When Be2Pb2P3Sb (C2) is calculated with PBEsol, the lowest optical phonon at the zone centre (negative if imaginary) is 57.23 cm⁻¹.
We ran PBEsol on intermetallic Hf$_2$MoCu (Fm-3m) and found that its density of states within about 0.2 eV of the Fermi level is 0.701 states/eV per atom, its mean Fermi velocity is 4.138 10⁵ m/s, its shear modulus (Hill average) is 64.24 GPa, its Young's modulus (Hill average) is 170.2 GPa, its elastic constant C11 is 226.8 GPa and its elastic constant C12 is 129.2 GPa.
When vanadium hafnium sulfide (VHfS$_4$) (P-6m2) is calculated with rVV10, the energy of formation is -1.16 eV per atom.
We ran r2SCAN on rhombohedral KNbO3 (R3m) (+1.5% uniaxial strain along [1-100], other dimensions held) and found that its static permittivity is 29.9. Measurements on unstrained KNbO3 (perovskite, Amm2) find a static permittivity of 700 (298 K).
We ran HSE06 on lithium radium antimonide (Li$_4$RaSb$_2$) (R-3m) ((0001)-plane biaxial strain: +0.5%) and found that its theoretical smallest direct gap is 1.575 eV, its energy relative to the unstrained cell is 0.321 meV/atom and its mean in-plane stress, positive in tension is 0.396 GPa.
We ran r2SCAN on MgB$_2$GeN$_4$ (I-42m) (P = 8 GPa) (remark: without LO-TO splitting) and found that its top optical phonon is 965 cm⁻¹.
When trigonal Cs$_3$Bi$_2$Br$_9$ is calculated with PBEsol (remark: without LO-TO splitting), the top optical phonon is 188 cm⁻¹. In experiments on it, the highest zone-centre phonon is 192 cm⁻¹ (trigonal (I), powder, 300 K, Raman).
We ran r²SCAN+rVV10 on intermetallic Pt$_3$Ag (P4/mmm) and found that its density of states within about 0.2 eV of the Fermi level is 1.329 states/eV per atom and its mean Fermi velocity is 3.217 10⁵ m/s.
When LaAlGe (P6/mmm) is calculated with MACE-MPA-0 (machine-learned potential), the volume is 24.6 Å³ per atom. Measurements on LaAlGe (I41md) find a volume of 23.23 Å³/atom (diffraction).
We ran r2SCAN on Hf5BN4 (I4/m) (at 6 GPa) and found that its lattice constant a is 7.207 Å, its lattice constant c is 4.532 Å, its density is 13.54 g/cm³, its mean distance to the nearest neighbour is 2.253 Å, its shortest distance from N to its first shell of neighbours is 2.250 Å and its longest distance from N to its first shell of neighbours is 2.296 Å.
When ZnPbP2 (P-4m2) is calculated with PBEsol, the shear modulus (Hill average) is 32.67 GPa, the Young's modulus (Hill average) is 83.87 GPa, the elastic constant C11 is 113.1 GPa, the elastic constant C12 is 32.81 GPa, the elastic constant C13 is 50.01 GPa and the elastic constant C33 is 89.89 GPa.
When BaZn2N2 (P-3m1) is calculated with PET-OMAD-S (machine-learned potential), the volume is 14.4 Å³ per atom.